rock-salt scandium monoarsenide (Fm$\bar{3}$m) / RPBE / N(E) within ~0.2 eV of E$_F$: 0.132 states/eV per atom
cubic perovskite potassium zinc trifluoride, -2.4% strain applied along the [001] axis / MACE-MPA-0 (machine-learned potential) / volume per atom: 14.0 Å³/atom; vs lab value: unstrained KZnF3 (Pm-3m): volume 13.29 Å³/atom (diffraction)
rhombohedral perovskite lanthanum aluminium oxide, biaxially strained by +3% in the (11$\bar{2}$0) plane / HSE06@PBE / computed E$_{gap}$: 5.06 eV; vs lab value: unstrained LaAlO3 (perovskite, R-3c): band gap 5.6 eV
LuPO$_4$ (lutetium(III) phosphate) (I4$_1$/amd), in the LuVO$_4$ lattice / GGA-PBEsol / mean nearest-neighbor separation: 1.699 angstrom / average nearest-neighbor distance at the 4-coordinate P site: 1.571 angstrom
hcp Ni (P63/mmc) / GGA-PBEsol (remark: doubtful) / mean magnitude of the group velocity on the Fermi surface: 2.020 10⁵ m/s / Poisson's ratio (Voigt–Reuss–Hill average): 0.326 / longitudinal wave velocity of the polycrystalline aggregate: 6.119 km/s; vs lab value: Ni (Fm-3m): Poisson's ratio 0.31 (polycrystal, 295 K), longitudinal speed of sound 5.63 km/s (293 K, isotropic solid)
CdMg6Se3Te4 (R3m) / LDA / computed lowest direct band-gap energy E$_{dir}$: 1.060 eV
MnZnO$_2$ (P3m1), biaxially strained by +3% in the (0001) plane / GGA-PBEsol / volume per atom: 12.7 Å³/atom
RuIrNiSi$_6$ (I4mm) / SevenNet-0 (machine-learned potential) / lowest q = 0 optical phonon frequency ν$_{opt}$ (minus sign if imaginary): 52.59 cm⁻¹
NbV (Pm$\bar{3}$m) / PBE+SOC (remark: doubtful) / highest spin moment of any atom: 0.000 μB
Nb$_4$Pt$_3$P$_8$ (P$\bar{4}$m2) / PET-OMat-S (machine-learned potential) (remark: without LO-TO splitting) / highest phonon wavenumber at q = 0 (without LO–TO splitting): 347 cm⁻¹
MoReTe$_4$, isolated sheet, uniaxial ε = +0.8% along the shortest lattice translation / LDA / computed E$_{gap}$: 0.00 eV
WNbAs2P2 (Cm), uniaxial strain ∥ [001]: +3% / r²SCAN / volume per atom: 16.8 Å³/atom
Ag$_2$MgPb (P6$_3$/mmc) / MACE-MPA-0 (machine-learned potential) / heat of formation: 0.11 eV/atom
CdGeNSb (P3m1) / GGA-PBE / lowest q = 0 optical phonon frequency ν$_{opt}$ (minus sign if imaginary): 57.15 cm⁻¹
Ti$_2$YAl$_3$O$_9$ (Cmmm) / SevenNet-l3i5 (machine-learned potential) (remark: without LO-TO splitting) / highest phonon wavenumber at q = 0 (without LO–TO splitting): 864 cm⁻¹
Sc4In3N7 (C2/m) / SevenNet-l3i5 (machine-learned potential) / volume per atom: 12.2 Å³/atom
TiGe$_3$O$_8$ (Immm), in the TiSi$_3$O$_8$ lattice / GGA-PBE / lowest q = 0 optical phonon frequency ν$_{opt}$ (minus sign if imaginary): -80.33 cm⁻¹ / average high-frequency dielectric constant: 4.753
HfOS (hafnium oxysulfide) (P2$_1$3), biaxially strained by -0.75% in the (001) plane / GGA-PBEsol / theoretical density: 8.499 g/cm3 / mean nearest-neighbor separation: 2.219 angstrom / minimum first-shell distance around Hf: 2.048 angstrom / longest Hf–neighbour distance in the first coordination sphere: 2.054 angstrom / relative change in the (001) interplanar spacing: 0.753 %
Cd2CrMnO5 (Ima2) / PBE+U / highest spin moment of any atom: 4.150 μB
Ag6InSn (P4/mmm), +1% uniaxial strain along [001] / GGA-PBEsol / volume per atom: 18.0 Å³/atom
CsPbSnF5 (Fmmm) / PET-MAD-S 1.6 (machine-learned potential) / heat of formation: -2.57 eV/atom
Lu (Fm-3m) / GGA-PBE / c$_{44}$: 32.14 GPa
OsO$_3$ (osmium(VI) oxide) (Pm$\bar{3}$m) / GGA-PBE / mean magnitude of the group velocity on the Fermi surface: 6.812 10⁵ m/s / Voigt–Reuss–Hill shear modulus: 116.2 GPa / Hill Young's modulus E$_H$: 298.6 GPa / c$_{11}$: 566.8 GPa / c$_{12}$: 64.25 GPa / c$_{44}$: 65.23 GPa
Sn$_2$CSi$_5$ (Cmm2), -1.5% strain applied along the [010] axis / GGA-PBE / volume per atom: 20.6 Å³/atom